DFT results

LDA predicts that WAl4 in I4/m, no. 87 has an atomic volume of 14.8 Å³ per atom.
HSE06 gives AgCu3Zn4 in P4/mmm, no. 123 (under uniaxial strain of +1.5% in the [001] direction) a density of states within about 0.2 eV of the Fermi energy of 0.202 states/eV per atom.
As measured, La2NiTiO6 (P21/c) has an ordered moment of 2.05 μB (for Ni, 1.5 K, neutron powder diffraction). r2SCAN+rVV10 predicts that La2NiTiO6 in R-3, no. 148 (remark: not the ground state) has a highest spin moment of any atom of 1.663 μ_B.
LDA gives ordered Y2In0.5Ga0.5N in P-6m2, no. 187 a formation energy of -1.27 eV per atom.
rev-vdW-DF2 gives Hf3PtSe8 in P-1, no. 2 (C2/m site ordering) a cell parameter a of 3.745 angstrom, a b-axis lattice constant of 7.218 angstrom, a lattice parameter c of 11.36 angstrom, a volumetric mass density of 7.784 g/cm^3 and a mean nearest-neighbour (NN) spacing of 2.623 angstrom.
PBEsol gives Ru3Ga in Fm-3m (remark: without LO-TO splitting) a highest-frequency Γ mode without LO–TO splitting of 213 cm-1.
As measured, unstrained CdGeAs2 (chalcopyrite, I-42d) has a = 5.94 Å and a density of 5.6 g/cm³ (pycnometric). PBEsol gives chalcopyrite cadmium germanium diarsenide (ε_biax = +0.75% in the (110) plane) a cell parameter a of 5.946 angstrom, a lattice parameter c of 11.41 angstrom, a volumetric mass density of 5.512 g/cm^3, a mean nearest-neighbour (NN) spacing of 2.498 angstrom, a minimum first-shell coordination distance d_min of As of 2.456 angstrom and a maximum first-shell As–neighbour separation r_max of 2.632 angstrom.
r2SCAN gives ordered Hf0.25Ti0.75C in Pmmm, no. 47 an atomic volume of 11.3 Å³ per atom.
r2SCAN predicts that ScOs2 in Fd-3m (on the lattice of NpOs2) has a Poisson's ratio (Voigt–Reuss–Hill average) of 0.443.
PBEsol+D3 predicts that cubic KCdF3 in Pm-3m has a formation energy of -2.68 eV per atom.
HSE06 gives SiGe4C3 in I-42m, no. 121 (ε_biax = +1.5% in the (100) plane) a lattice parameter c of 9.722 angstrom, a volumetric mass density of 5.171 g/cm^3, a mean nearest-neighbour (NN) spacing of 2.058 angstrom, a minimum first-shell coordination distance d_min of Ge of 2.013 angstrom, a maximum first-shell Ge–neighbour separation r_max of 2.291 angstrom and a lattice strain perpendicular to the (100) planes of -1.017 %.
PBEsol predicts that LaYMnRh2 in Pmmm, no. 47 has a magnetization M of 0.71 μ_B/atom.
HSE06 predicts that manganese(II) telluride in P6_3/mmc, no. 194 (ε_biax = -1% in the (0001) plane) has a magnetization M of 0.00 μ_B/atom.
PBEsol gives a 2D slab of ordered In0.75Ga0.25Te (uniaxial strain of +0.75% parallel to the shortest primitive vector) (remark: doubtful) an IP of 5.45 eV.
r2SCAN gives BiGaCl6 in R-3, no. 148 a polycrystalline shear modulus in the Voigt-Reuss-Hill approximation of 18.82 GPa, a Young's modulus (Voigt–Reuss–Hill average) of 46.60 GPa, a c11 of 50.94 GPa, a c12 of 10.19 GPa and a c13 of 22.31 GPa.
r2SCAN gives Sr2Au6In in Fm-3m (at 1.5 GPa) a density of states within about 0.2 eV of the Fermi energy of 0.225 states/eV per atom.